Calculated properties

We ran r2SCAN+rVV10 on CsCrTe (001) (P4/nmm, no. 129) and found that its specific surface energy is 0.2 J/m².
We ran DFT (r2SCAN) on TiV4O12 (P2_13, no. 198) and found that its B0 is 62 GPa.
When CuGa3Se5 (C222) is calculated with r2SCAN+rVV10, the B0 is 50 GPa.
When Cs6Pb5InBr18 (011) (P-1, no. 2) is calculated with DFT (r2SCAN), the specific surface energy is 0.1 J/m².
When Rb3MgRh3Sn3O14 (P1, no. 1) is calculated with DFT (r2SCAN), the theoretical density is 4.92 g/cm³, the E_compound − E_competing phases is 27 meV/atom and the crystal binding energy relative to isolated atoms is 4.53 eV per atom.
When MgSiO3 orthopyroxene is calculated with DFT (r2SCAN), the modulus of rigidity (G) is 79 GPa and the Young's modulus is 191 GPa. Experiment gives it a shear modulus of 79.3 GPa (orthopyroxene, 298 K). Experiment gives MgSiO3 (phase not stated) a Young's modulus of 90 GPa (ceramic).
When SrO (R3m, no. 160) is calculated with DFT (r2SCAN), the formation enthalpy is -2.9 eV per atom. In experiments on SrO (NaCl type, Fm-3m), the formation enthalpy is -141.1 kcal/mol.
We ran DFT (r2SCAN) on GaZr4Sn3Te2Se2 (001) (P-42m, no. 111) (slab: large) and found that its ΔE_F* (r2SCAN) is -0.84 eV.
We ran r2SCANh on In6Ga7BiP14 (R3) and found that its computed band gap in the presence of spin-orbit coupling is 0.89 eV, its theoretical density is 4.64 g/cm³ and its E_compound − E_competing phases is 100 meV/atom.
When TiSb2 (Pnnm) is calculated with r2SCAN+rVV10, the computed VBM–CBM gap is 0.0 eV.
We ran r2SCAN+rVV10 on KSnAs (P-3m1) and found that its V/N is 31 Å³/atom. As measured, KSnAs (P63mc) has a volume of 31.13 Å³/atom (diffraction).
We ran DFT (r2SCAN) on CuAl7Ta16O48 (Cmmm, no. 65) and found that its formation enthalpy is -3.0 eV per atom.